DFT results

At the GGA-PBEsol level, a (11-20)-oriented surface of CuPt-ordered Ga0.5Al0.5As (8.0 Å thin film) shows a calculated band gap of 0.99 eV.
Measurements on PtS2 (1T layered, P-3m1) find a band gap of 1.03 eV (few layers, film, 3.8 nm, 77 K, STS). At the HSE06@PBE level, a nanosheet of 1T-platinum(IV) sulfide (2L) shows a calculated band gap of 1.56 eV.